optB88-vdW gives AlCl3 [C2/m] a volume of 22.3 Å³/atom. Experimentally, it has a volume of 22.09 Å³/atom (diffraction).

vdW-DF-cx predicts that tetragonal copper iron selenide [P-42m] has a volume of 19.9 Å³/atom. In the lab, CuFeSe2 (P-42c) shows a volume of 21.12 Å³/atom (diffraction).

vdW-DF3-opt2 gives orthorhombic potassium peroxide [Cmce] a volume of 18.6 Å³/atom. Experimentally, K2O2 (Cmce) has a volume of 19.10 Å³/atom (diffraction).

DFT-r2SCAN gives FeOCl [Pmmn] a volume of 17.0 Å³/atom. In the lab, FeOCl (Pmmn) shows a volume of 16.47 Å³/atom (diffraction).

HSE06+D3 gives monoclinic molybdenum pentafluoride [C2/m] (remark: D3 may have made this false) a volume of 14.5 Å³/atom. Experiment gives it a volume of 14.65 Å³/atom (diffraction).

revPBE predicts that wolframite indium tantalate [P2/c] has a volume of 12.7 Å³/atom. Experimentally, InTaO4 (P2/c) has a volume of 11.98 Å³/atom (diffraction).

vdW-DF2 gives cubic ruthenium dioxide [Pa-3] a volume of 10.3 Å³/atom. In the lab, RuO2 (P42/mnm) shows a volume of 10.45 Å³/atom (diffraction).

DFT-HSE06 gives monoclinic Ga2S3 [Cc] a volume of 22.3 Å³/atom. In the lab, it shows a volume of 21.34 Å³/atom (294 K, diffraction).